Simulation summary

Fe2CrCSn (P4/mmm, tetragonal), -2% (001) biaxial strain by rVV10 => electronic DOS in a window of about ±0.2 eV centered on the Fermi energy 0.875 states/eV per atom, spin polarisation of the electronic states near the Fermi level -4.92 %, max. atomic spin moment ms 1.067 Bohr magnetons
Ru2RhNi2Ti5 (R-3m, rhombohedral) by r2SCAN-L (remark: doubtful: it includes the strain energy of another functional's geometry) => E_f -0.58 eV per atom
NbW2Re4 (I4mm, tetragonal) by r2SCAN+rVV10 => electronic DOS in a window of about ±0.2 eV centered on the Fermi energy 0.766 states/eV per atom
BaCr2GaO8 (P-3, trigonal), spin-polarized, FM by DFT (PBEsol) => cell volume per atom 14.0 Å³/atom
Zr6MnSn2 (P-62m, hexagonal) by DFT (PBEsol) => E_f -0.42 eV per atom
Ti3Co2Cu (P4/mmm, tetragonal) by EAM (force field) => cell volume per atom 14.4 Å³/atom
GeSi5 (C222, orthorhombic), +3% (001) biaxial strain by MACE-MPA-0 (machine-learned potential) => cell volume per atom 21.5 Å³/atom
IrCo (Pm-3m, cubic) by DFT-LDA (remark: not the ground state) => magnetic moment 0.64 Bohr magnetons per atom
LaScP2 (R-3m, rhombohedral), in the unit cell of LaYP2 by r2SCAN meta-GGA => average nearest-neighbor distance 2.889 Å, average of the 6 shortest interatomic distances from the Sc site 2.836 Å
carbon dioxide (P42/mnm, tetragonal), at 6 GPa by HSE06+D3 => calculated E_gap 8.55 eV
MgHfBi (P4/nmm, tetragonal) by DFT-LDA (remark: doubtful: it includes the strain energy of another functional's geometry) => E_f -0.31 eV per atom
CsMg2Pb2As3 (Pmmm, orthorhombic) by WC => calculated E_gap 0.00 eV
Cu4PbSiS4Se2 (Cm, monoclinic), (001) biaxial strain, ε∥ = -3.6%, ε⊥ = 0 by HISS (remark: doubtful) => calculated E_gap 0.37 eV
paraelectric barium monoaluminate, uniaxial [0001] strain of -1.2% by HSE06 hybrid DFT => lattice parameter along the a axis 5.224 Å, c-axis length 8.781 Å, density 4.086 g/cm3, average nearest-neighbor distance 1.902 Å, minimum first-shell coordination distance d_min of Ba 2.872 Å, longest Ba bond length in the first coordination shell 3.016 Å; vs expt.: unstrained BaAl2O4 (P63): density 3.99 g/cm³; unstrained BaAl2O4 (P6322): a = 5.224, c = 8.777 Å (diffraction)
Mn2Pt10AsP (I4/mmm, tetragonal), spin-polarized, FM by r2SCAN meta-GGA => electronic DOS in a window of about ±0.4 eV centered on the Fermi energy 0.429 states/eV per atom, spin polarisation of the electronic states near the Fermi level 22.02 %, max. atomic spin moment ms 4.283 Bohr magnetons
Pb2MgS3 (I4/mmm, tetragonal) by DFT-LDA => harmonic average of the effective mass of holes over crystal directions 0.333 m_e